Computed values

- 3C-SiC (F-43m): TPSS theoretical Eg 1.48 eV [experiment: band gap 2.2 eV (β (cubic, diamond-type))]
- RhCu (P4/mmm): PET-OMAD-S (machine-learned potential) volume 12.5 Å^3/atom
- MoTiN2 (Imm2): DFT-PBE lowest optical-branch frequency at the BZ center (negative for an imaginary mode) 242.2 cm-1
- Al3RhCo (P3m1): DFT-PBEsol resistivity ρ at 300 K 19.3 μΩ cm
- rocksalt SrTe (Fm-3m), at 0.5 GPa: MS2 harmonic mean of the directional hole effective masses 0.386 m_e
- Ti2CO (R-3m): DFT-PBEsol (remark: without LO-TO splitting) ω_max(Γ) 698 cm-1
- layered CoLiO2, at 1.5 GPa: PBE+U volume 8.2 Å^3/atom [experiment: CoLiO2 (R-3m) at ambient pressure: volume 8.06 Å³/atom (diffraction)]
- SnCuPdSb (P3m1): DFT-PBEsol B0 106 GPa
- CsBrF6 (R-3): DFT-r2SCAN (remark: doubtful) harmonic mean of the directional hole effective masses 3.921 m_e
- ZnTe (F-43m), -2.4% biaxial strain in the (001) plane: revPBE+D3(BJ) average electron effective mass 0.10 m_e [experiment: unstrained ZnTe (cubic, F-43m): electron mass 0.122 m_e]
- β-Mg2Si, +1.5% uniaxial strain along [001]: DFT-PBEsol vt (polycrystal) 4.793 km s⁻¹, Debye characteristic temperature from elastic data 566.6 K [experiment: unstrained Mg2Si (Fm-3m): Debye temperature 398 K]
- anti-CdI2-type Ta2C, +2% uniaxial strain along [0001]: MACE-MPA-0 (machine-learned potential) volume 13.9 Å^3/atom [experiment: unstrained Ta2C (P-3m1): volume 13.77 Å³/atom (293 K, diffraction)]
- half-Heusler NiTiSi: DFT (LDA) C44 113.6 GPa, Hill-averaged Poisson ratio 0.258, longitudinal sound speed in the polycrystalline material 7.680 km s⁻¹, vt (polycrystal) 4.385 km s⁻¹, Debye characteristic temperature from elastic data 607.4 K
- In3Lu (Pm-3m): DFT-PBEsol calculated density 9.314 g cm⁻³, nearest-neighbor distance averaged over all atoms 3.199 angstrom, lattice parameter along the a axis 4.524 angstrom, ⟨dNN⟩ (Lu site, 12-fold coordination) 3.199 angstrom [experiment: a = 4.553 Å (diffraction)]
- YAs (Fm-3m), on the lattice of YSb: DFT-PBEsol (remark: doubtful) electron-phonon coupling strength λ 0.147, electronic mean free path at T = 300 K 17.02 nm
- Al2PSb (P-4m2): SCAN theoretical Eg^dir 0.955 eV
- In (I4/mmm): DFT-PBEsol resistivity ρ at 300 K 7.7 μΩ cm [experiment: resistivity 8.37 μΩ cm (A6)]
- CoAs (P63/mmc): DFT (LDA) formation energy from the elements -0.31 eV per atom [experiment: CoAs (CoP type, Pnma): formation enthalpy -13.6 kcal/mol (298 K)]
- AuYGe (P63mc): SevenNet-0 (machine-learned potential) formation energy from the elements -0.86 eV per atom
- half-Heusler IrTiSb: DFT-HSE06 theoretical Eg 1.74 eV [experiment: optical gap 2.4 eV (diffuse reflectance)]
- TiO2 (Pnma): MACE-MPA-0+D3(BJ) (machine-learned potential) formation energy from the elements -3.15 eV per atom [experiment: TiO2 (rutile, P42/mnm): formation enthalpy -944 kJ/mol (298 K)]
- 3R-CaGe2 (R-3m): DFT-r2SCAN (remark: doubtful) resistivity ρ at 300 K 54.0 μΩ cm
- Al3Ag (P-6m2): PBE+D3(BJ) theoretical Eg 0.00 eV
- AlB2-type ScB2: DFT-PBEsol basal-plane ρλ 9.124 10⁻¹⁶ Ω m², c-axis resistivity–mean free path product 11.14 10⁻¹⁶ Ω m²
- HgPbO2 (R-3m), on the lattice of BaHgO2: DFT-PBE lowest optical-branch frequency at the BZ center (negative for an imaginary mode) -44.64 cm-1
- zinc-blende CdS (F-43m), +2% biaxial strain in the (111) plane: revPBE+D3(BJ) volume 25.2 Å^3/atom [experiment: unstrained CdS (F-43m): volume 24.81 Å³/atom (diffraction)]
- wurtzite ZnS (P63mc), +3% biaxial strain in the (0001) plane, other dimensions held: revPBE+D3(BJ) theoretical Eg 2.30 eV [experiment: unstrained ZnS (2H, P63mc): band gap 3.91 eV (2 K, gap at Gamma)]
- AlW2Ti (P4/mmm): DFT-PBEsol Debye characteristic temperature from elastic data 359.0 K
- GaAl2N3 (I-4m2): PET-OMat-S (machine-learned potential) formation energy from the elements -1.13 eV per atom
- MgO (Fm-3m), -1% biaxial strain in the (001) plane: vdW-DF-cx volume 9.5 Å^3/atom [experiment: unstrained MgO (Fm-3m): volume 9.35 Å³/atom (300 K, diffraction)]
- ZnKSb (P-6m2), +3% biaxial strain in the (0001) plane: PBE0 theoretical Eg 1.64 eV
- RhLaSi3 (I4mm): PET-MAD-S 1.6 (machine-learned potential) formation energy from the elements -0.88 eV per atom